1. Gd3MoO6 in R-3: DFT (PBE) average volume per atom 15 Å3/atom
2. K₂Pd₃Se₄ in Fddd: r2SCAN+rVV10 average volume per atom 25 Å3/atom
3. CsI₃ in Pnma: DFT (r2SCAN) average volume per atom 50 Å3/atom; vs observed: volume 47.45 Å³/atom (diffraction)
4. YCo₂Ni₃Si₃ in Cmcm: DFT (r2SCAN) average volume per atom 13 Å3/atom
5. Ba₂Fe₂O₅ in Pbam: r2SCAN+U average volume per atom 14 Å3/atom
6. Cs₂PtHg in Cmcm: DFT (r2SCAN) average volume per atom 40 Å3/atom
7. AgAu₂SI in P2₁: r2SCAN+rVV10 average volume per atom 25 Å3/atom
8. HgBO₂ in C2/c: DFT (r2SCAN) average volume per atom 15 Å3/atom